Computed values

PBEsol gives a (001)-oriented surface of alpha-O₄TeV (12.1 Å thick) (remark: doubtful: the gap is so narrow that the bands may be crossed or inverted) a calculated band gap of 0.10 eV.

PBEsol predicts that Ta2O5 [Cmmm] has a lattice constant a of 3.845 Å, a lattice constant b of 13.02 Å and a lattice constant c of 3.865 Å.

WC gives InLa₄Zn₂ [#166] a density of states within about 0.2 eV of the Fermi level of 1.079 states/eV per atom.

vdW-DF3-opt1 predicts that Pd substituting for Au (next to 3 Au) in Ba2Au3Ge [Pmm2] (8.33% Pd) has a density of states within about 0.4 eV of the Fermi level of 0.554 states/eV per atom.

r2SCAN gives a (110)-oriented surface of Rh₈Ti [#139] (5.7 Å thick) a density of states within about 0.2 eV of the Fermi level of 1.392 states/eV per atom.

HSE06 predicts that a neutral carbon-site vacancy (VC) in C₂NY₆ [#12] (36-atom cell, μi = μi(pure element)) (remark: doubtful: it includes the strain energy of another functional's geometry) has a formation energy of 1.82 eV.

PBEsol gives Li substituting for Cu (4-fold site) in La2PdCu3Al4 [C222] (1 in 9) a density of states within about 0.4 eV of the Fermi level of 0.677 states/eV per atom.

OFR2 predicts that magnesium-site cadmium (CdMg) (next to 6 Mg, 4 Sr and 2 Zn) in Mg₄SrZn [#51] (sublattice concentration 1/16) (remark: doubtful: it includes the strain energy of another functional's geometry) has a substitution energy of -0.27 eV.

LDA gives a two-dimensional (2D) nanosheet of S₄SnV [#31] (layer count 1) (remark: doubtful: it includes the strain energy of another functional's geometry) a formation energy of -0.60 eV/atom.

HSE06 predicts that barium-site yttrium (YBa) (11-fold site) in Ba₂InTe₄ [#11] (sublattice concentration 1/8) (remark: doubtful: the cells may differ in a second way, such as a distortion that only some of them made, so their differences needn't come from the stated change) has a density of states within about 0.4 eV of the Fermi level of 0.090 states/eV per atom.

r2SCAN gives PdPtZn₄ [#12] a volume of 14.0 Å³/atom.

r2SCAN predicts that a (100)-oriented surface of Al₃As₅B₂ [#119] (7.4 Å thick) has an electron affinity of 4.46 eV.

SevenNet-l3i5 (machine-learned potential) gives the (101) surface of Nb4CoAs [P4/mcc] (5.9 Å film) a surface energy of 1.61 J/m2.

As measured, GeSe (Pnma) has a volume of 22.91 Å³/atom (diffraction). r2SCAN+rVV10 gives germanium(II) selenide [#194] a volume of 22.1 Å³/atom.

When undoped ScNbO4 (monoclinic wolframite-type, P2/c) is measured, the band gap is 4.8 eV (powder, UV-vis diffuse reflectance). HISS gives scandium-site aluminum (AlSc) in monoclinic wolframite scandium orthoniobate (sublattice concentration 1/4) a calculated widest gap near the Fermi level of 5.995 eV and a calculated gap between filled and empty levels of 5.995 eV.

BLYP gives a neutral nitrogen-site vacancy (VN) (site 4 of 4) in Al₂InN₃ [#146] (24-atom cell, μi = μi(pure element)) (remark: doubtful: it includes the strain energy of another functional's geometry) a formation energy of 5.84 eV.

r2SCAN predicts that the (110) surface of HfTiAuCu [P4mm] (4.6 Å film) has a mean distance to the nearest neighbour of 2.614 Å, a distance between the film's outermost nuclei of 2.532 Å and a shortest distance between two atoms of 2.613 Å.

HSE06 gives AsIn₂Ti₅ [#69] a calculated band gap of 0.00 eV.

LDA gives a neutral cesium-site vacancy (VCs) (11-fold site) in Cs₂Sb [#62] (48-atom simulation cell, Cs-rich chemical potentials) (remark: doubtful: it includes the strain energy of another functional's geometry) a formation energy of 1.23 eV.

r2SCAN gives arsenic-site sulfur (SAs) in As₂La₂O₂PdZn [#115] (sublattice concentration 1/8) a lattice constant a of 4.108 Å, a lattice constant c of 8.918 Å, a mean distance from the doped site to its 4 nearest neighbours of 2.738 Å and a change in volume per atom of 0.056 %.

HSE06 gives the (100) surface of Co2Pd2Ni5 [C2/m] (15.4 Å film) a density of states within about 0.2 eV of the Fermi level of 0.241 states/eV per atom, a spin polarisation near the Fermi level of -9.36 % and a largest spin moment on one atom of 2.499 μB.

PBEsol predicts that neutral antisite cobalt on the gallium sublattice (CoGa) (9-fold site) in Co₂Ga₄Zr₃ [#174] (27-atom cell, μi = μi(pure element)) has a formation energy of 0.77 eV.

HSE06 gives a two-dimensional (2D) nanosheet of CoITe [#12] (layer count 1) a calculated smallest direct gap of 1.830 eV.

r2SCAN predicts that a (110)-oriented surface of CuNiSc [#107] (6.8 Å thick) has a work function of 3.65 eV.